First-principles data

Calculations on Sn3NO4F3 [R3] with SevenNet-0 (machine-learned potential) yield a V/N of 19 Å3/atom.
Calculations on GaTlCs2Cl6 [Fm-3m] with rVV10 yield a V/N of 31 Å3/atom.
With HISS, we obtain for Au3Nb [P4/nmm] a V/N of 18 Å3/atom.
Calculations on SnGeSi2O8 [Cmmm] with optB88-vdW yield a V/N of 9 Å3/atom.
With PET-OMat-S (machine-learned potential), we obtain for Y3S2 [R-3m] a V/N of 24 Å3/atom.
With DFT-PBEsol, we obtain for YMg2Si2 [P4/mmm] a V/N of 20 Å3/atom.
In the lab, Bi2O3 (P-421c) shows a volume of 16.88 Å³/atom (diffraction). With DFT (LDA), we obtain for Bi2O3 [Fdd2] a V/N of 23 Å3/atom.
Calculations on Al3Cu6Mo2Ta [Cmmm] with DFT-r2SCAN yield a V/N of 13 Å3/atom.
Calculations on Heusler SnPd2Hf (+1.6% (001) biaxial strain) with SevenNet-l3i5 (machine-learned potential) yield a V/N of 18 Å3/atom.
Calculations on KCP [Cc] with MACE-MPA-0 (machine-learned potential) yield a V/N of 30 Å3/atom.
Calculations on LaPdCu2 [R3m] with r2SCAN+rVV10 yield a V/N of 19 Å3/atom.
With Hartree-Fock, we obtain for ZrHgCu2Se2Te2 [Fmm2] (+1% (100) biaxial strain) a V/N of 33 Å3/atom.
Calculations on RhAgSe2 [R3m] with DFT-PBEsol yield a V/N of 20 Å3/atom.
With PET-OMat-S (machine-learned potential), we obtain for SnGaAu2Sr [Imm2] a V/N of 24 Å3/atom.
With DFT (LDA), we obtain for TaScO4 [I-4m2] a V/N of 13 Å3/atom.
With r2SCAN+D3(BJ), we obtain for AsSeCl [C2/m] (under 3 GPa) a V/N of 22 Å3/atom.
With DFT-r2SCAN, we obtain for WTa2Si6 [C222] a V/N of 14 Å3/atom.
When RuSr2H6 (Fm-3m) is measured, the volume is 12.19 Å³/atom (diffraction). Calculations on RuSr2H6 [Fm-3m] with DFT (LDA) yield a V/N of 11 Å3/atom.
With PET-MAD-S 1.6 (machine-learned potential), we obtain for Mg2CdSc6In3 [C2/m] (+1.2% biaxial strain in the (100) plane) a V/N of 23 Å3/atom.
Calculations on ordered Ga0.75Al0.25N [I-42m] with CHGNet 0.3.0 (machine-learned potential) yield a V/N of 11 Å3/atom.
With MACE-MPA-0 (machine-learned potential), we obtain for BiAlRbH [P3m1] a V/N of 29 Å3/atom.
With DFT-r2SCAN, we obtain for In2ZnLaAg [I-4m2] a V/N of 24 Å3/atom.
With DFT-r2SCAN, we obtain for ordered In0.5Al0.5As0.5Sb0.5 [P3m1] a V/N of 29 Å3/atom.
Calculations on MgCa2PAs [Cmc21] (+0.8% (010) biaxial strain) with WC yield a V/N of 24 Å3/atom.
Calculations on SnYCsCl6 [P312] (-2.25% (0001) biaxial strain) with r2SCAN+SOC yield a V/N of 38 Å3/atom.
With vdW-DF-cx, we obtain for AlCd2 [Cmmm] a V/N of 20 Å3/atom.
Calculations on SrYInSnO6 [R3] with r2SCAN+D3(BJ)-ATM yield a V/N of 14 Å3/atom.
With PET-OMat-S (machine-learned potential), we obtain for ordered MnFeHf0.5Zr0.5Si2 [C222] a V/N of 14 Å3/atom.
Calculations on InWHf2 [P4/mmm] with HISS yield a V/N of 20 Å3/atom.
With r2SCAN+rVV10, we obtain for BaIrNiAu [R3m] a V/N of 23 Å3/atom.
Experiment gives SrNaAs (P-62m) a volume of 27.04 Å³/atom (diffraction). Calculations on SrNaAs [F-43m] with DFT-r2SCAN yield a V/N of 31 Å3/atom.
With DFT-r2SCAN, we obtain for Zr5C [R-3m] a V/N of 21 Å3/atom.